GaAlP2 in R3m, rhombohedral, at 1.5 gigapascals
functional: r2SCAN
volume: 20.0 Å³ per atom

MgZr in P-3m1, trigonal
functional: HSE06
volume: 23.5 Å³ per atom

zircon-type LaVO4
functional: LDA
volume: 14.5 Å³ per atom
experiment: LaVO4 (P21/c): volume = 13.90 Å³/atom (293 K, diffraction)

Cs3K3TeS2Se3 in R3
functional: HISS
volume: 40.3 Å³ per atom